Computed values

Within PBEsol, the (11-20) face of SnGe<sub>3</sub> (space group #160) (film thickness: 8.5 Å, termination: H) is found to have an EA of 3.85 eV.

The (010) face of Ga<sub>3</sub>AlAs<sub>4</sub> (space group #8) (8.2 Å slab) was studied in HSE06@PBE, where its EA equals 3.73 eV.

The (110) face of zinc-blende SnC (film thickness: 7.2 Å, termination: H) was studied in r2SCAN, where its EA equals 2.30 eV.

The (110) face of GaP (3.8 Å slab) was studied in PBE+D3, where its EA equals 3.83 eV. When it is measured, the electron affinity is 3.74 eV ((110) face, photoemission ionisation energy less the band gap).

A (010)-oriented surface of InGaAl2N4 (space group #8) (6.4 Å thick layer) was studied in HSE06@PBE, where its EA equals 3.70 eV.

The (11-20) face of In<sub>2</sub>AlNP<sub>2</sub> (space group #156) (3.8 Å slab) was studied in PBEsol+D3(BJ), where its EA equals 3.56 eV.

A neutral Te vacancy in a sheet of MoTe<sub>2</sub> (36-atom supercell) was studied in PBEsol, where its EA equals 4.14 eV.

Within r2SCAN, a sheet of Bi2Br3Cl3 (remark: doubtful) is found to have an EA of 4.20 eV.

The (110) face of SiSe<sub>2</sub> (space group #122) (10.0 Å slab) was studied in PBE, where its EA equals 4.22 eV.

Within PBE0@PBE, the (110) face of GeSiO<sub>4</sub> (space group #20) (10.0 Å slab) is found to have an EA of 3.25 eV.

Within PBE0@PBE, the (001) face of cassiterite (SnO<sub>2</sub>) (8.0 Å slab) is found to have an EA of 5.28 eV. Experimentally, SnO2 (P42/mnm) has an electron affinity of 4.8 eV.

Within PBEsol, the (11-20) surface of PbSnSSe (space group R3m) (4.2 Å film) is found to have an EA of 3.39 eV.

Tl substituting for Pb in a sheet of PbI2 (1 in 12) was studied in LDA, where its EA equals 5.63 eV.

Within r²SCAN+D3(BJ), a 2D sheet of Sb<sub>2</sub>STe<sub>2</sub> (space group #160) (2-layer) (remark: doubtful) is found to have an EA of 5.35 eV.

Within PBEsol, the (101) surface of β-Cu2HgI4 (space group I-42m) (5.6 Å film) is found to have an EA of 3.64 eV.

Within PBE, the (11-20) face of Sr<sub>2</sub>F<sub>3</sub>Cl (space group #160) (8.3 Å slab) is found to have an EA of 1.42 eV.

Ga substituting for In in a sheet of InSe (1 in 16) was studied in PBEsol, where its EA equals 3.73 eV.

The (010) face of MgZn<sub>2</sub>S<sub>3</sub> (space group #8) (17.2 Å slab) was studied in LDA, where its EA equals 3.63 eV.

The (11-20) face of Al<sub>2</sub>NP (space group #160) (3.4 Å slab) was studied in HSE06, where its EA equals 2.90 eV.

Within r²SCAN+rVV10, a sheet of 2H-WSSe (space group P63mc) (2 layers) (remark: doubtful) is found to have an EA of 3.40 eV.

Within PBEsol, the (11-20) face of InN (7.2 Å slab) is found to have an EA of 4.91 eV. Measurements on InN (P63mc) find an electron affinity of 5.8 eV (approximate value).

Within LDA, the (001) surface of LiAlO2 (space group P41212) (9.4 Å film) is found to have an EA of 2.83 eV.

The (001) surface of orthorhombic BaI2 (space group Pnma) (10.8 Å film) was studied in rSCAN, where its EA equals 2.49 eV.

The (010) surface of FeB-type LaSi (space group Pnma) (4.0 Å film) was studied in r2SCAN, where its EA equals 2.21 eV.

A sheet of 2H-WTe2 (space group P63/mmc) (4 layers) was studied in HSE06@PBE, where its EA equals 3.46 eV.

The (10-10) face of MgTe (space group #186) (7.9 Å slab) was studied in PBEsol, where its EA equals 3.68 eV.

A neutral Sb-on-Bi antisite (next to 4 Se and 2 Te) in a sheet of Bi<sub>2</sub>InSbTe<sub>3</sub>Se<sub>3</sub> (20-atom supercell) was studied in HSE06@PBE, where its EA equals 4.60 eV.

The (11-20) surface of Al2PAs (space group R3m) (11.8 Å film) was studied in PBE, where its EA equals 4.42 eV.

Within HSE06, Bi substituting for Te in a sheet of Sb2Se2Te (1 in 7) (remark: doubtful: the k-points may have missed a band edge, or a crossing of bands) is found to have an EA of 5.62 eV.

Within PBE+D3(BJ), a 2D sheet of MoSSe (space group #44) (2-layer) is found to have an EA of 4.08 eV.

Within PBE+D3, the (11-20) face of Na<sub>3</sub>Li<sub>3</sub>Sb<sub>2</sub> (space group #156) (5.1 Å slab) is found to have an EA of 1.99 eV.

The (11-20) face of BaHfN<sub>2</sub> (space group #160) (7.3 Å slab) was studied in PBE, where its EA equals 2.38 eV.